crystal & symmetry & case & method & result & experiment \\
\hline
wurtzite indium monophosphide & - & - & DD-PBE0 & computed width of the largest electronic gap close to EF 1.309 eV; computed electronic gap between occupied and empty levels 1.309 eV & InP (P63mc): band gap = 1.42 eV (nanostructure, 300 K, photoluminescence) \\
K4MnBr6 & R-3c & neutral K vacancy (8-fold site), 44-atom cell & DD-r²SCANH & computed width of the largest electronic gap close to EF 5.078 eV; net spin magnetic moment per cell 19 μ_B; max. atomic spin moment ms 4.673 μ_B & - \\